Simulation summary

- MnVO4 (Imma): r2SCAN+U mean atomic volume 10.6 Å3/atom
- Ca4Cu3Zn2P5 (P63/mmc): r2SCAN mean atomic volume 18.6 Å3/atom [experimental value: volume = 18.72 Å³/atom (diffraction)]
- BaSrO2 (P4/mmm): r2SCAN mean atomic volume 19.4 Å3/atom
- AgAu2F12 (P-1): r2SCAN+rVV10 mean atomic volume 13.5 Å3/atom
- LaAsP4 (P21/m): r2SCAN mean atomic volume 23.1 Å3/atom
- ZrTeO5 (C2/c): r2SCAN mean atomic volume 12.7 Å3/atom
- Zn3TeSe2 (Cc): r2SCAN+rVV10 mean atomic volume 24.2 Å3/atom
- LiMnBO3 (P-6): r2SCAN+U mean atomic volume 10.1 Å3/atom [experimental value: volume = 10.11 Å³/atom (diffraction)]
- CsDyS2 (R-3m): r2SCAN+rVV10 mean atomic volume 28.5 Å3/atom
- RbSn2Cl5 (I4/mcm): r2SCAN+rVV10 mean atomic volume 28.0 Å3/atom
- NbVO4 (P21/c): r2SCAN+U mean atomic volume 10.8 Å3/atom
- AuInCr4S8 (F-43m): r2SCAN mean atomic volume 19.0 Å3/atom
- CaIrF6 (R-3): r2SCAN mean atomic volume 14.9 Å3/atom
- CrVW2O8 (Cmmm): r2SCAN+U mean atomic volume 10.8 Å3/atom
- Co10Ge3O16 (R-3m): r2SCAN+U mean atomic volume 10.2 Å3/atom [experimental value: volume = 10.18 Å³/atom (295 K, diffraction)]
- La2ScVO6 (P21/c): r2SCAN+U mean atomic volume 12.8 Å3/atom
- Ruddlesden–Popper Li2SrNb2O7 (I4/mmm): r2SCAN mean atomic volume 11.8 Å3/atom [experimental value: volume = 11.76 Å³/atom (diffraction)]
- Ag2HgSnS4 (Pmn21): r2SCAN+rVV10 mean atomic volume 24.3 Å3/atom
- Ag2HgGeS4 (Pc): r2SCAN mean atomic volume 23.2 Å3/atom
- Ba5HfN4F2 (Amm2): r2SCAN mean atomic volume 22.0 Å3/atom
- Ti2Se3 (R-3): r2SCAN mean atomic volume 20.5 Å3/atom
- CuFe2(P2O7)2 (P21/c): r2SCAN+U mean atomic volume 12.8 Å3/atom [experimental value: volume = 12.65 Å³/atom (298 K, diffraction)]
- Na2GeTeO6 (P-31c): r2SCAN mean atomic volume 12.0 Å3/atom [experimental value: volume = 11.96 Å³/atom (diffraction)]
- Co5GaS8 (F-43m): r2SCAN mean atomic volume 15.4 Å3/atom
- lanthanum ytterbium oxide (Pnma): r2SCAN mean atomic volume 14.8 Å3/atom [experimental value: LaYbO3 (Pna21): volume = 14.65 Å³/atom (diffraction)]
- CaScO(BO3) (Pnma): r2SCAN mean atomic volume 11.5 Å3/atom [experimental value: volume = 11.65 Å³/atom (296 K, diffraction)]
- SrAu2SiS4 (I222): r2SCAN+rVV10 mean atomic volume 23.0 Å3/atom
- LiMgN (Pnma): r2SCAN mean atomic volume 10.3 Å3/atom
- mercury(II) tungstate (C2/c): r2SCAN mean atomic volume 13.7 Å3/atom [experimental value: volume = 13.47 Å³/atom (295 K, diffraction)]
- MnPO4 (Pnma): r2SCAN+U mean atomic volume 11.5 Å3/atom
- Pb3TiO6 (Cmc21): r2SCAN+rVV10 mean atomic volume 15.2 Å3/atom
- La2Co2O3Se2 (I4/mmm): r2SCAN mean atomic volume 17.0 Å3/atom [experimental value: volume = 16.73 Å³/atom (10 K, diffraction)]